Simulation summary

tetragonal MoNb6Pd [I4/mmm] was studied in TM, where its N(E) within ~0.2 eV of E_F equals 0.768 states/eV per atom. Within PET-OMAD-S (machine-learned potential), WRh2Al [P4/mmm] is found to have an average volume per atom of 13.8 Å³/atom. Within SOGGA, orthorhombic AlGaRu [Pmmm] is found to have a lowest ω_opt(Γ) (< 0 if imaginary) of 149.1 cm⁻¹. Within HSE06+D3, monoclinic AgCNO [P21/m] (+2% (001) biaxial strain, out-of-plane dimension fixed) is found to have a calculated direct gap E_g,dir of 4.657 eV. trigonal S5SeSn3 [P3m1] (+0.75% (0001) biaxial strain) was studied in r2SCAN+D3(BJ) (remark: without LO-TO splitting), where its highest-frequency Γ mode without LO–TO splitting equals 351 cm⁻¹. Within vdW-DF-C09, tetragonal Cs2GeTe4Zn [I-42m] is found to have a lowest ω_opt(Γ) (< 0 if imaginary) of 33.88 cm⁻¹. Within LDA, Ca2CdTeO6 [R3] is found to have an average volume per atom of 12.6 Å³/atom. Within r2SCAN, monoclinic CaInZn [C2/m] is found to have an electrical resistivity at 300 K of 24.1 μΩ cm. Within PBEsol, monoclinic GaGeSi2 [Cm] (remark: without LO-TO splitting) is found to have a highest-frequency Γ mode without LO–TO splitting of 409 cm⁻¹. Within r2SCAN, Ba4SbAs [P4/mmm] (on the lattice of Sr4SbAs) is found to have a ρ_0 × λ (∥ c) of 39.49 10⁻¹⁶ Ω m². In experiments on SSn (Pnma) at ambient pressure, the volume is 24.54 Å³/atom (diffraction). alpha-SSn [Pnma] (pressure: 1.5 GPa) was studied in r2SCAN, where its average volume per atom equals 24.3 Å³/atom. rhombohedral Ge3S5Se [R3] was studied in LDA, where its formation energy from the elements equals -0.32 eV/atom. Within PBEsol+SOC, hexagonal BIr [P63/mmc] is found to have a lowest ω_opt(Γ) (< 0 if imaginary) of 161.3 cm⁻¹. RuRh2Ag [P4/mmm] was studied in MACE-MPA-0 (machine-learned potential), where its single-crystal elastic constant C44 equals 84.99 GPa, its ν_VRH equals 0.297, its polycrystalline longitudinal sound velocity equals 5.093 km s⁻¹, its polycrystalline transverse sound velocity equals 2.735 km s⁻¹ and its Debye temperature from elastic constants equals 369.4 K. tetragonal ordered Ta0.5Nb0.5Ni [P4/mmm] was studied in MS0, where its formation energy from the elements equals -0.15 eV/atom. RuRh2Pt [I-4m2] was studied in mBEEF, where its N(E) within ~0.2 eV of E_F equals 1.101 states/eV per atom and its Fermi-surface average of v_F equals 4.732 10⁵ m/s. orthorhombic AgGeY2 [Amm2] was studied in HSE06 (remark: without LO-TO splitting), where its highest-frequency Γ mode without LO–TO splitting equals 180 cm⁻¹. monoclinic Ag2S2SeSiTeZn [Cm] was studied in r2SCAN, where its average distance between Te and its 4 nearest neighbours equals 2.686 Å and its average distance between Se and its 4 nearest neighbours equals 2.521 Å. Within PBEsol, monoclinic AgCuLa2Mg2P4 [Cm] is found to have an average volume per atom of 20.7 Å³/atom. monoclinic F6In2Zr [C2/m] (uniaxially strained by -1% along [100]) was studied in r2SCAN, where its lowest ω_opt(Γ) (< 0 if imaginary) equals 20.99 cm⁻¹ and its zero-frequency electronic refractive index (directional average) equals 1.787. Within PBEsol, tetragonal CaCuSi3 [I4mm] (same cell size and shape as CaPtSi3) is found to have a calculated band-gap energy of 0.00 eV. monoclinic ordered Sc0.5In0.25Ga0.25N [P2/m] (+1.6% (001) biaxial strain) was studied in PBEsol, where its calculated direct gap E_g,dir equals 1.863 eV. Within HSE06, rhombohedral CdF6Si [R-3] is found to have a calculated direct gap E_g,dir of 7.748 eV and a hole effective mass m_h* harmonically averaged over directions of 2.603 mₑ. Within LDA, rhombohedral Sb (shear strain of +1.12% between the [1-100] and [0001] directions) is found to have a N(E) within ~0.2 eV of E_F of 0.067 states/eV per atom, a strain energy per atom of 0.450 meV per atom and a shearing stress of 0.424 GPa. trigonal AsCuSe [P-3m1] was studied in optPBE-vdW, where its N(E) within ~0.2 eV of E_F equals 0.319 states/eV per atom. monoclinic ordered ZnS0.4Se0.2Te0.4 [Cm] (+1% (001) biaxial strain) was studied in PBEsol (remark: without LO-TO splitting), where its highest-frequency Γ mode without LO–TO splitting equals 305 cm⁻¹. Within PET-OMat-S (machine-learned potential), tetragonal ordered Rb0.5Na0.5LiSe [P4mm] is found to have an average volume per atom of 25.4 Å³/atom. Within PBEsol, rhombohedral PScY2 [R-3m] is found to have a direction-averaged ρλ of 15.78 10⁻¹⁶ Ω m², a resistivity–mean free path product in the basal plane of 14.75 10⁻¹⁶ Ω m², a ρ_0 × λ (∥ c) of 18.33 10⁻¹⁶ Ω m², a ν_VRH of 0.285, a polycrystalline longitudinal sound velocity of 4.539 km s⁻¹ and a polycrystalline transverse sound velocity of 2.490 km s⁻¹. Within r2SCAN+D4, orthorhombic ordered In0.5Al0.5P0.5Sb0.5 [Pmm2] is found to have a formation energy from the elements of -0.33 eV/atom. Within r2SCAN, rhombohedral AgCaCl6NaPb [R3] is found to have a calculated density of 3.608 g/cm³, an average nearest-neighbour interatomic distance of 2.733 Å, a lattice parameter along the a axis of 7.046 Å, a c lattice constant of 18.97 Å, an average distance between Na and its 6 nearest neighbours of 2.812 Å and an average distance between Ag and its 6 nearest neighbours of 2.792 Å. Within PBEsol, orthorhombic CHfNb2 [Cmmm] (remark: without LO-TO splitting) is found to have a highest-frequency Γ mode without LO–TO splitting of 714 cm⁻¹. inverse spinel Cd2O4Sn [Imma] was studied in r2SCAN, where its lowest ω_opt(Γ) (< 0 if imaginary) equals 61.04 cm⁻¹, its average lattice thermal conductivity at 300 K equals 9.096 W/(m·K) and its direction-averaged lattice contribution to the thermal conductivity at 300 K with every element isotopically pure equals 9.242 W/(m·K).